TbPo (Fm-3m): theory against experiment

Volume
- expt.: 30.58 Å³/atom (diffraction)
- calculated, r2SCAN+rVV10: 31.21 Å³/atom
- calculated, r²SCAN: 31.73 Å³/atom
- calculated, PBEsol: 31.71 Å³/atom

Lattice constant a
- expt.: 6.254 Å (X-ray diffraction)
- calculated, PBEsol: 6.331 Å